Crystal  Symmetry  Case  experiment  Method  Atomic volume [Å^3/atom]
Ba7SnNb16O48  Fmm2  -  -  r2SCANh  13.9
Er2Ni5B4  C2/m  -  -  r²SCAN  11.6
NbNi12Ga3  P4/mmm  -  -  r²SCAN  11.3
Mn2Fe3Ga3  C2/m  -  -  r²SCAN  13.1
Ru2IrB2  P4/mbm  -  -  r²SCAN  10.6
Th2CN  P4/mmm  no spin  -  r²SCAN  18.4
ZrGe3  Cmcm  -  -  r2SCAN+rVV10  18.2
Ti3Se4  P6_3/m  -  -  PBEsol  20.7
Rh2Pt5  C2/m  -  -  r²SCAN  14.9
CsSrH3  Pm-3m  -  -  r2SCAN+rVV10  22.5
Pd7Ga3  C2/m  -  -  r²SCAN  14.7
Ti3GaC  Cmcm  -  -  PBEsol  13.8
ordered Mg0.5Cd0.5Te0.5S0.5  R3m  -  -  r2SCAN+rVV10  28.4
Sc4FeAl3  Im-3m  -  -  r²SCAN  18.7
LiPdBi  F-43m  -  -  r²SCAN  21.1
Zr3Pd3Al2  P6_3/mcm  -  -  r²SCAN  17.9
PbSe2  P-3m1  -  -  vdW-DF3-opt2  26.3
Fe2Co4GaSi  P4/mmm  -  -  r²SCAN  11.2
Pu2Al3Ge3  Pmmm  -  -  r2SCAN+rVV10  18.7
Cu8RhB8C31N32  P1  -  -  r²SCAN  15.6
Mg(IO3)2  P2_1  -  -  HSE06  15.4
Cu2GaAlSe4  I-4  -  -  r²SCAN  21.7
SrBiO3  P21/c  -  volume = 15.38 Å³/atom (diffraction)  r2SCAN+rVV10  15.3
LuAg4  I4/m  -  volume = 18.50 Å³/atom (diffraction)  r²SCAN  18.6